Calculated properties

vdW-DF3-opt2 run on lead bromofluoride (PbBrF) [P4/nmm] finished: a-axis length = 4.187 Å, c = 7.571 Å; vs observed: a = 4.188, c = 7.605 Å (tetragonal)
optB86b-vdW run on Th3P4-type La3S4 finished: shear modulus (isotropic average) = 35.0 GPa, polycrystalline elastic modulus E = 91.9 GPa, ν_iso = 0.314, C11 = 131 GPa, C12 = 58.1 GPa, C13 = 58.1 GPa
HSE06 run on Ag2In2GeSe6 [Cc], on the r2SCAN+rVV10 structure finished: calculated direct band gap = 1.35 eV; vs observed: optical gap 1.59 eV (single crystal, 200 K)
r2SCAN+rVV10 run on rhombohedral praseodymium orthoaluminate finished: E_f = -3.63 eV per atom
PBE+D3 run on zinc blende ZnS [F-43m] finished: volume per atom = 19.4 Å³/atom; vs observed: volume 20.51 Å³/atom (diffraction)
MS2 run on hexagonal tantalum diboride finished: a-axis length = 3.059 Å, c = 3.346 Å; vs observed: a = 3.098, c = 3.227 Å (AlB2 type)
PBE+D3 run on rubidium cobalt trifluoride (RbCoF3) [Pm-3m] finished: volume per atom = 14.2 Å³/atom
r2SCAN+D3 run on KF [Fm-3m] finished: TO phonon wavenumber at the Brillouin zone centre = 203 1/cm; vs observed: zone-centre TO phonon 190 cm⁻¹ (cubic)